First-principles data

Within MACE-MPA-0 (machine-learned potential), Sr2NbSnO6 (I4/m) (remark: without LO-TO splitting) is found to have a top optical phonon of 522 cm-1.
Within DFT-PBEsol, Cd3Se2Te (P3m1) (+2% biaxial strain in the (0001) plane) (remark: without LO-TO splitting) is found to have a top optical phonon of 185 cm-1.
Within rigid-ion Morse (force field), Ruddlesden-Popper barium orthostannate (-3.6% (001) biaxial strain, out-of-plane dimension fixed) (remark: without LO-TO splitting) is found to have a top optical phonon of 826 cm-1.
Within SevenNet-l3i5 (machine-learned potential), scandium aluminate (Cm, No. 8) (remark: without LO-TO splitting) is found to have a top optical phonon of 795 cm-1.
Experimentally, InSe (R3m) has a highest zone-centre phonon of 227 cm⁻¹ (gamma (layered), Raman). Within vdW-DF2, gamma-indium monoselenide (R3m, No. 160) (remark: without LO-TO splitting) is found to have a top optical phonon of 196 cm-1.
A15 V3Pb (Pm-3n, No. 223) was studied in DFT (r2SCAN) (remark: without LO-TO splitting), where its top optical phonon equals 238 cm-1.
W5Mo2 (Fmmm, No. 69) was studied in PET-OMat-S (machine-learned potential) (remark: without LO-TO splitting), where its top optical phonon equals 236 cm-1.
Within DFT-PBEsol, palladium ditelluride (P-3m1, No. 164) (under an applied pressure of 8 GPa) (remark: without LO-TO splitting) is found to have a top optical phonon of 210 cm-1.
Within DFT-PBE, K4SnTe4 (P-43m, No. 215) (remark: without LO-TO splitting) is found to have a top optical phonon of 176 cm-1.
Within PBE+D3(BJ), CaMg2Bi2 (P-3m1) (+0.5% biaxial strain in the (0001) plane) (remark: without LO-TO splitting) is found to have a top optical phonon of 240 cm-1.
Within MACE-MPA-0+D3(BJ) (machine-learned potential), La4N2Te3 (Pnnm, No. 58) (remark: without LO-TO splitting) is found to have a top optical phonon of 435 cm-1.
A nanosheet of PdPtSe2S2 (uniaxial ε = +2.25% along the shortest lattice translation) was studied in optB88-vdW (remark: without LO-TO splitting), where its top optical phonon equals 395 cm-1.
Within SevenNet-l3i5 (machine-learned potential), V2WTiO8 (Pm, No. 6) (remark: without LO-TO splitting) is found to have a top optical phonon of 768 cm-1.
InGaAlSb3 (P3m1, No. 156) (+1.5% (0001) biaxial strain, out-of-plane dimension fixed) was studied in DFT-PBE (remark: without LO-TO splitting), where its top optical phonon equals 295 cm-1.
Within DFT-PBE, zirconium nitride (P63/mmc, No. 194) (uniaxial strain ε = -2% along [1-100]) (remark: without LO-TO splitting) is found to have a top optical phonon of 619 cm-1.
CdAs2O6 (P-31m) was studied in PET-OMat-S (machine-learned potential) (remark: without LO-TO splitting), where its top optical phonon equals 704 cm-1.